First-principles data

DFT (r2SCAN) gives CaPdSn (space group Pnma) an atomic volume of 23 Å³/atom.
DFT (r2SCAN) gives Ag4Ir6O19 (space group Imm2) an atomic volume of 14 Å³/atom.
r2SCAN+rVV10 gives Cs2KPuI6 (space group Fm-3m) an atomic volume of 51 Å³/atom.
DFT (r2SCAN) gives K2Cu3CdF12 (space group R-3m) an atomic volume of 14 Å³/atom.
DFT (r2SCAN) gives TiCo3H (space group Pm-3m) an atomic volume of 9 Å³/atom.
DFT (r2SCAN) gives La4Al2O9 (space group P2_1/c) an atomic volume of 16 Å³/atom.
DFT (r2SCAN) predicts that LaMg2Zn2 (space group I4/mmm) has an atomic volume of 23 Å³/atom.
r2SCAN+U predicts that FeTi5(PO4)6 (space group P1) has an atomic volume of 12 Å³/atom.
DFT (r2SCAN) gives LaMgGa2 (space group Pnma) an atomic volume of 23 Å³/atom.
DFT (r2SCAN) predicts that Zr3FeGa3Ge2 (space group P-62m) has an atomic volume of 17 Å³/atom.
DFT (r2SCAN) gives Li2PtGa2 (space group R-3m) an atomic volume of 14 Å³/atom.
DFT (r2SCAN) predicts that La4CoAl (space group F-43m) has an atomic volume of 28 Å³/atom.
DFT (r2SCAN) gives Ba5IrAg (space group C2/c) an atomic volume of 51 Å³/atom.
DFT (r2SCAN) predicts that LaMg5Ag2 (space group Immm) has an atomic volume of 24 Å³/atom.
DFT (r2SCAN) predicts that GdRhPO (space group P4/nmm) has an atomic volume of 16 Å³/atom.
r2SCAN+U predicts that Cs2MnP2O7 (space group Pnma) has an atomic volume of 18 Å³/atom.
r2SCAN+U predicts that CdGaCrO4 (space group Imma) has an atomic volume of 11 Å³/atom.
DFT (r2SCAN) gives Ca6IrAu2 (space group P2_1/c) an atomic volume of 30 Å³/atom.
r2SCAN+rVV10 predicts that SnSb2O3Br2 (space group P2_1/m) has an atomic volume of 24 Å³/atom.
r2SCAN+rVV10 gives Rb3Ac2PuSe6 (space group C2/m) an atomic volume of 35 Å³/atom.
DFT (r2SCAN) gives ScZn3 (space group Fm-3m) an atomic volume of 16 Å³/atom.
DFT (r2SCAN) predicts that LiBaPt2Sn2 (space group P-3m1) has an atomic volume of 24 Å³/atom.
DFT (r2SCAN) predicts that Pd6Sb2As (space group P-62m) has an atomic volume of 17 Å³/atom.
r2SCAN+rVV10 predicts that Tl4Y3US8 (space group R-3m) has an atomic volume of 26 Å³/atom.
r2SCAN+rVV10 predicts that FeC6N6H4 (space group P21/c) has an atomic volume of 13 Å³/atom. Experimentally, it has a volume of 13.69 Å³/atom (diffraction).
r2SCAN+rVV10 gives KTlGeS3 (space group C2/m) an atomic volume of 27 Å³/atom.
DFT (r2SCAN) gives BaNi2P4 (space group Fddd) an atomic volume of 17 Å³/atom.
DFT (r2SCAN) gives Ba3TaN3Cl2 (space group P6_3cm) an atomic volume of 23 Å³/atom.
DFT (r2SCAN) predicts that CaAg8Bi3 (space group P3m1) has an atomic volume of 22 Å³/atom.
r2SCAN+rVV10 gives RhTe6I3 (space group R-3c) an atomic volume of 34 Å³/atom.
r2SCAN+U predicts that CsCr(PO4)2 (space group P-3) has an atomic volume of 15 Å³/atom.
DFT (r2SCAN) predicts that Ba3IrN3 (space group P6_3/m) has an atomic volume of 23 Å³/atom.